When SrMgCuF8 [Cm] is calculated with DFT (PBEsol), the largest local spin magnetic moment μ_spin is 0.548 μB and the median optical excitation energy is 1.374 eV. We ran GAM on Fe substituting for Ir in MnIrCoGe [F-43m] (1 in 8) (remark: doubtful: it includes the strain energy of another functional's geometry) and found that its energy of substitution is 0.85 eV. In experiments on Li2O (Fm-3m), the optical gap is 6.6 eV (optical absorption). When lithium oxide [Fm-3m] is calculated with evGW@r2SCAN, the calculated maximum gap around the Fermi energy is 8.269 eV and the calculated occupied-unoccupied gap is 8.269 eV. We ran DFT (r2SCAN) on zinc substituting for iron (Zn_{Fe}) in D019 Fe3Sn (1 of 18 replaced) and found that its energy of substitution is 0.32 eV. When ScMn3Ni8 [P3m1] is calculated with DFT (PBEsol), the unit cell dimension a is 4.674 Å and the lattice parameter c is 7.602 Å. When the (110) face of Fr2PdH6 [Fm-3m] (d_slab = 12.8 Å) is calculated with DFT (PBEsol), the ionization potential (IP) is 4.99 eV. When the (101) face of Nb2VSi2 [P4/mbm] (d_slab = 12.4 Å) is calculated with HISS, the work function Φ is 3.85 eV. We ran SevenNet-l3i5 (machine-learned potential) on Ti4Ru5Ge [P4/mmm] and found that its elastic stiffness coefficient c44 is 59.84 GPa, its Poisson's ratio (Hill) is 0.381, its polycrystalline longitudinal sound velocity is 6.246 km/s, its vt (polycrystal) is 2.735 km/s and its Debye characteristic temperature from elastic data is 376.7 K. When the neutral palladium vacancy (Vac_{Pd}) in V6PdAl [Pm-3] (32-atom supercell, referenced to the pure elements) is calculated with MS-PBEl (remark: doubtful: it includes the strain energy of another functional's geometry), the formation energy is 4.02 eV. When the neutral platinum vacancy (V_{Pt}) in PtPd2Cu9 [P4/mmm] (48-atom supercell, referenced to the pure elements) is calculated with PET-OMat-S (machine-learned potential), the formation energy is 1.81 eV. When Y9Cu2Pd22Au3 [P1] (far configuration) is calculated with MACE-MPA-0 (machine-learned potential), the pair binding energy (negative = bound) is 0.069 eV. Experiment gives undoped MgSe (zinc blende, F-43m) a band gap of 4.05 eV (300 K). When Ni substituting for Mg in zinc-blende MgSe [F-43m] (1 in 27) is calculated with r2SCAN+rVV10 (remark: doubtful: the run may have ended in a false, metastable or unconverged electronic or spin state), the calculated maximum gap around the Fermi energy is 1.762 eV and the calculated occupied-unoccupied gap is 0.000 eV. When a neutral W vacancy (site 3 of 3) in W3MoRu12 [Pmm2] (32-atom cell, from the pure elements) is calculated with BEEF-vdW (remark: doubtful: it includes the strain energy of another functional's geometry), the formation energy is 2.95 eV. We ran MACE-MPA-0 (machine-learned potential) on Ba3YHf2O9 [P-3m1] and found that its elastic stiffness coefficient c44 is 57.33 GPa and its Poisson's ratio (Hill) is 0.296. We ran r2SCAN+rVV10 on arsenic substituting for carbon (As_{C}) (site 2 of 2) in Y2C3N6 [C2/m] (1 of 9 replaced) and found that its total spin moment per cell is 1 μB and its largest local spin magnetic moment μ_spin is 0.266 μB. When MoSn4S10 [C2/m] is calculated with rVV10, the frequency of the lowest Γ-point optical mode (negative values denote imaginary frequencies) is -111.9 cm⁻¹. When the (100) face of ordered Mg0.2Cd0.8Se [I-4] (d_slab = 19.1 Å) is calculated with DFT (r2SCAN), the electron affinity (EA) is 4.91 eV. When ordered CdS0.5Se0.125Te0.375 [Cm] is calculated with DFT (PBEsol), the K0 is 50 GPa. We ran DFT (LDA) on Sr2MnO3Cl [P4/nmm] and found that its average DOS within approximately ±0.4 eV of the Fermi level is 0.193 states/eV per atom, its spin polarization P close to the Fermi level is 90.43 % and its largest local spin magnetic moment μ_spin is 3.507 μB. When the (010) surface of MnCoGe [Pnma] (7.4 Å film) is calculated with DFT (r2SCAN), the work function Φ is 4.71 eV. We ran DFT (PBEsol) on V4N2PAs [P-6m2] and found that its K0 is 233 GPa. When a sheet of HfSn2S4Se2 [C2/m] (2 layers) is calculated with DFT (LDA), the ionization potential (IP) is 6.12 eV. When the (100) face of YSc2N3 [P4/nmm] (d_slab = 9.8 Å) is calculated with hybrid DFT (HSE06), the electron affinity (EA) is 2.15 eV. We ran rev-vdW-DF2 on a neutral Pt vacancy (next to 5 Se and 1 Te) in Pt4SSe4Te3 [Cm] (24-atom cell, from the pure elements) (remark: doubtful: it includes the strain energy of another functional's geometry) and found that its formation energy is 2.19 eV.